Simulation summary

When LaPt₂Cu₂ [P4/mmm, #123] is calculated with PBEsol+SOC, the N(E) within ~0.2 eV of E_F is 0.422 states/eV per atom.
We ran RS-DDH+SOC on Ca₂PbBr₆ [C2/m, #12] (biaxial ε_∥ = -1.2%, (001) plane) and found that its computed lowest direct bandgap is 4.659 eV.
We ran RPA@r2SCAN on Au₂Pb₂BiSb [P-4m2, #115] and found that its mixing energy relative to AuPbSb and AuPbBi in the F-43m structure is -5.853 meV atom⁻¹.
We ran DFT-LDA on HgPb₂I₄ [C2/m, #12] (remark: doubtful: it includes the strain energy of another functional's geometry) and found that its ΔE_f is -0.7 eV atom⁻¹.
When AgNb3O8 (Ibam) is measured, the volume is 11.16 Å³/atom (diffraction). We ran r2SCAN meta-GGA on AgNb₃O₈ [C2/c, #15] and found that its cell volume per atom is 13 A^3/atom.
We ran r2SCAN meta-GGA on InAl₅As₆ [R3, #146] and found that its cell volume per atom is 24 A^3/atom.
When K₂BaPtO₄ [I-4m2, #119] is calculated with HSE03, the cell volume per atom is 18 A^3/atom.
When LaAuGa₃ [I4mm, #107] (lattice fixed to that of LaNiGa₃) is calculated with r2SCAN meta-GGA, the basal-plane ρ_e-ph at 300 K is 15.88 μΩ cm, the c-axis electron-phonon resistivity at 300 K is 17.17 μΩ cm, the electron-phonon mass enhancement parameter λ is 0.294 and the electron mean free path λ (300 K) is 13.84 nm.